Calculated properties

When Pb6Te5I2 (C2/m, no. 12) is calculated with DFT-HSE06, the theoretical least direct gap is 1.37 eV.
We ran HSEsol on copper tungsten selenide (Cu2WSe4) (I-42m, no. 121) and found that its theoretical least direct gap is 2.25 eV, its theoretical band gap with spin-orbit coupling is 1.96 eV, its density is 6.21 g/cm³ and its energy above competing phases is 31 meV/atom.
We ran DFT-r2SCAN on scheelite-type potassium perruthenate and found that its theoretical least direct gap is 0.39 eV.
When K4CdAs2 (R-3m, no. 166) is calculated with r2SCAN+rVV10, the theoretical least direct gap is 1.05 eV.
When mercuric fluoride (HgF2) (I-4m2, no. 119) is calculated with DFT-HSE06, the theoretical least direct gap is 1.52 eV.
We ran DFT-HSE06 on Li7N2Cl (P-3m1, no. 164) and found that its theoretical least direct gap is 2.71 eV and its density is 1.75 g/cm³.
When PbIF (P4/nmm) is calculated with DFT-HSE06, the theoretical least direct gap is 3.19 eV, the density is 6.70 g/cm³ and the energy above competing phases is 12 meV/atom.
When β-bismuth monoiodide is calculated with DFT-HSE06, the theoretical least direct gap is 1.26 eV. When BiI (C2/m) is measured, the band gap is 0.14 eV (ARPES on cleaved).
We ran DFT-HSE06 on Li3LuI6 (P-31m, no. 162) and found that its theoretical least direct gap is 4.44 eV.
When thorium diselenide (ThSe2) (Pnma, no. 62) is calculated with DFT-HSE06, the theoretical least direct gap is 1.23 eV.
We ran DFT-r2SCAN on Ba2TaO3(BO3) (Cc, no. 9) and found that its theoretical least direct gap is 3.38 eV.
When K3LiSb4O12 (R3) is calculated with DFT-r2SCAN, the theoretical least direct gap is 2.63 eV.
We ran DFT-PBE on lanthanum(III) molybdate (La2Mo3O12) (C222, no. 21) and found that its theoretical least direct gap is 3.73 eV. When La2Mo3O12 (crystalline La2Mo3O12 with isolated MoO4 tetrahedra, C2/c) is measured, the band gap is 3.6 eV (powder, diffuse reflectance).
We ran DFT-HSE06 on RaAg2S2 (I41/amd, no. 141) and found that its theoretical least direct gap is 3.17 eV.
When NiVO3 (I4mm, no. 107) is calculated with DFT-r2SCAN, the theoretical least direct gap is 1.28 eV.
When Cs2HfS3 (Cmcm, no. 63) is calculated with DFT-r2SCAN, the theoretical least direct gap is 2.41 eV.